{"compound": "PdAuBi8", "space_group": "No. 21", "method": "SCAN", "calculated band gap Eg [eV]": 0.00}
{"compound": "TiS2", "system": "two-dimensional (2D) nanosheet, double layer, interlayer rotation 180°, S–S eclipsed across the interface", "method": "vdW-DF-cx", "calculated band gap Eg [eV]": 0.00}
{"compound": "InBN2", "space_group": "No. 156", "method": "GW (G0W0 from PBE)", "calculated band gap Eg [eV]": 1.50}
{"compound": "GaTe", "system": "two-dimensional (2D) nanosheet, parallel bilayer, Te-on-Te stacking", "method": "PBE+D3(BJ)", "calculated band gap Eg [eV]": 1.10}
{"compound": "AgAuCuIn", "space_group": "Pmm2", "system": "1 + 1 superlattice", "method": "r2SCAN meta-GGA", "calculated band gap Eg [eV]": 0.00}
{"compound": "HfZrSn2S6Se2", "space_group": "P3m1", "system": "2 + 2 superlattice", "method": "HSE06@PBE", "calculated band gap Eg [eV]": 1.21}
{"compound": "MnCrRhCo", "space_group": "No. 129", "system": "(1+1) SL", "method": "RPBE", "calculated band gap Eg [eV]": 0.00}
{"compound": "ordered Hf0.5Ti0.5Si", "space_group": "No. 65", "method": "r2SCAN+rVV10", "calculated band gap Eg [eV]": 0.00}
{"compound": "Ni2PAs", "space_group": "P-6m2", "method": "DFT (PBEsol)", "calculated band gap Eg [eV]": 0.00}
{"compound": "Ti2AlSb", "space_group": "No. 47", "method": "SCAN", "calculated band gap Eg [eV]": 0.00}
{"compound": "ordered W0.5Mo0.5Se2", "space_group": "No. 187", "method": "GW (G0W0 from PBE)", "calculated band gap Eg [eV]": 1.17, "measured": "W0.5Mo0.5Se2 (monolayer, P63/mmc): optical gap = 1.57 eV (monolayer, 300 K, photoluminescence)"}
{"compound": "Cd2AsBr", "system": "two-dimensional (2D) nanosheet, double layer, interlayer rotation 180°, Cd–Cd eclipsed across the interface", "method": "DFT-LDA", "calculated band gap Eg [eV]": 0.00}
{"compound": "RuNiGeSi", "space_group": "No. 6", "method": "r2SCAN+rVV10", "calculated band gap Eg [eV]": 0.00}
{"compound": "Y2TaNbO8", "space_group": "No. 2", "system": "(2+2) SL", "method": "SCAN", "calculated band gap Eg [eV]": 3.98}
{"compound": "GaAlS3", "space_group": "No. 9", "method": "r2SCAN0", "calculated band gap Eg [eV]": 4.21}
{"compound": "InS", "system": "two-dimensional (2D) nanosheet, parallel bilayer, S-on-S stacking", "method": "HSE06@PBE", "calculated band gap Eg [eV]": 2.34}